Simulation summary

r²SCAN gives Mo2Se3Te in P3m1 a hole effective mass (harmonic mean over directions) of 1.072 mₑ.
PET-OMat-S (machine-learned potential) gives nickeline (NiAs) in P63/mmc (-1% biaxial strain in the (10-10) plane) a strain energy Es of 1.604 meV/atom and a mean biaxial stress (tension positive) of -1.775 GPa.
PBEsol gives AlF3 in Pm-3m, no. 221 ((111) plane strained biaxially by +1.5%, remaining dimensions unchanged) a strain energy Es of 3.737 meV/atom and a mean biaxial stress (tension positive) of 4.180 GPa.
PBE predicts that alpha′-Ag3In in Pm-3m, no. 221 has a V/N of 19.0 Å³/atom. Experiment gives Ag3In (Pm-3m) a volume of 17.79 Å³/atom (diffraction).
MACE-MPA-0 (machine-learned potential) predicts that Zr2Cu in I4/mcm, no. 140 has a V/N of 19.4 Å³/atom. Measurements on Zr2Cu (I4/mmm) find a volume of 19.33 Å³/atom (diffraction).
SCAN gives Fe6CoNi in Amm2 a magnetization M of 2.37 μ_B/atom.
HSE06@PBE predicts that Sn4S7Se in P3m1, no. 156 (under biaxial strain of +1.2% in the (0001) plane) has a computed bandgap of 1.53 eV.
PBE+D3(BJ) predicts that TiCl4 in P2/c, no. 13 has a V/N of 24.6 Å³/atom. Experimentally, TiCl4 (P21/c) has a volume of 29.62 Å³/atom (150 K, diffraction).
PBE+D4 gives Cd3HgSe4 in Pm a formation enthalpy of -0.44 eV atom⁻¹.
PBEsol predicts that CaZn2P2 in P-3m1, no. 164 (-3% axial strain in the [0001] direction) (remark: doubtful) has a mean high-frequency relative permittivity of 11.53 and an orientationally averaged refractive index in the long-wavelength limit of 3.396.
MACE-MPA-0 (machine-learned potential) predicts that HfMoN2 in P-3m1, no. 164 (under biaxial strain of -1% in the (10-10) plane) has a V/N of 11.2 Å³/atom.
GFN1-xTB (tight binding) gives Ti4V3N7 in C2/m, no. 12 (+1% axial strain in the [100] direction) a strain energy Es of 0.491 meV/atom and a tension-positive uniaxial stress of 2.324 GPa.
r²SCAN predicts that Au3Cu in Pm-3m has a Fermi-surface average of vF of 9.587 10⁵ m/s.
PBEsol gives PtPdSi2 in P21/m, no. 11 (under biaxial strain of -3% in the (010) plane) a maximum first-shell Pd–neighbour separation r_max of 2.844 Å and a strain perpendicular to the (010) plane of 3.668 %.
RPBE gives ZrTiO4 in P21/m, no. 11 (remark: doubtful: it relaxed to a cell whose proportions differ from the given one's by over 8%) a computed bandgap of 3.19 eV. When ZrTiO4 (alloy, Pbcn) is measured, the band gap is 3.65 eV (diffuse reflectance at room temperature).
r2SCAN+D3(BJ) predicts that o-HfO2 in Pca21, no. 29 has a formation enthalpy of -3.82 eV atom⁻¹. As measured, HfO2 (phase not stated) has a formation enthalpy of -271 kcal/mol, or -3.92 eV/atom (298 K).
PBE+D3(BJ) gives Zn3InGaO6 in R3m, no. 160 (+1.5% axial strain in the [0001] direction) a hole effective mass (harmonic mean over directions) of 0.876 mₑ.
PBEsol+U predicts that NiCO3 in R-3c, no. 167 (spin-unpolarized) (remark: doubtful: it includes the strain energy of another functional's geometry) has a total energy relative to the FM-initialised calculation of 2261 meV per Ni atom.
PBEsol gives SrGaGeH in P3m1 (-1% biaxial strain in the (10-10) plane) a strain energy Es of 1.237 meV/atom and a mean biaxial stress (tension positive) of -1.082 GPa.
PW91 predicts that Ta3Ni3GeSi2 in P-62m, no. 189 (at 12 gigapascals) has a DOS within ~0.2 eV of EF of 0.746 states/eV per atom.
SevenNet-0 (machine-learned potential) predicts that Cs2AuCuO4 in Amm2, no. 38 has a formation enthalpy of -0.91 eV atom⁻¹.
vdW-DF-C09 predicts that PtAgCu2 in R-3m, no. 166 has a DOS within ~0.2 eV of EF of 0.368 states/eV per atom.
PW91 gives cubic GaP a V/N of 21.2 Å³/atom. In experiments on it, the volume is 20.24 Å³/atom (diffraction).
RPBE predicts that In3AlBi4 in P3m1, no. 156 (remark: doubtful) has a polycrystalline shear modulus in the Voigt-Reuss-Hill approximation of 14.53 GPa, a Hill Young's modulus EH of 37.42 GPa, a single-crystal elastic constant C11 of 50.38 GPa, a single-crystal elastic constant C12 of 21.86 GPa, a single-crystal elastic constant C13 of 15.36 GPa and a single-crystal elastic constant C33 of 57.87 GPa.